First-principles data

LaCsS6 (space group #125)
functional: r2SCAN
E_f: -1.1 eV/atom

AcCsGeTe4 (space group #4)
functional: r2SCAN+rVV10
volumetric mass density: 5.58 g cm⁻³
E_hull (compound itself excluded from the hull): 4 meV/atom
cohesive energy: 3.75 eV/atom

PbSO4 (space group #63)
functional: r2SCAN
atomic volume: 15 Å3/atom

gamma-KNO3
functional: HSE06
atomic volume: 16 Å3/atom
lab value: volume = 15.92 Å³/atom (diffraction)